| Formula | Symmetry | Method | Calculated band gap [eV] | observed |
|---|---|---|---|---|
| MoP2 | C2/m | MS2 | 0.00 | MoP2 (orthorhombic Cmc21): band gap 0 eV (metallic, no gap) |
| ordered Cd0.5Hg0.5S | C2 | HSE06@PBE | 1.44 | - |